Compound & Symmetry & System & Functional & Computed E_g^dir [eV] & experiment \\
\hline
trigonal InGa₅As₆ & #157 & [11-20] axis strained by +3%, remaining dimensions unchanged & DD-RSH-CAM & 0.760 & - \\
rhombohedral CdGa₄As₄Te & #160 & - & HSE06 & 0.457 & - \\
Au2AsPO8 & C2 & +1.2% uniaxial strain along [010] & LDA & 1.863 & - \\
Sc2InGaN4 & R3m & - & DD-r2SCANH & 2.561 & - \\
tetragonal B₂CO & #122 & at a pressure of 5 GPa & HSE06 & 4.989 & - \\
monoclinic CsRbH₄N₂ & #6 & - & DD-r2SCANH & 5.237 & - \\
rhombohedral In₅P₃As₂ & #160 & - & r2SCAN & 0.551 & In5P3As2 (alloy, F-43m): band gap = 0.93 eV (film, 4 K, photoluminescence) \\
monoclinic Mg₃Zn₃SnO₈ & #12 & - & HSE06 & 3.609 & - \\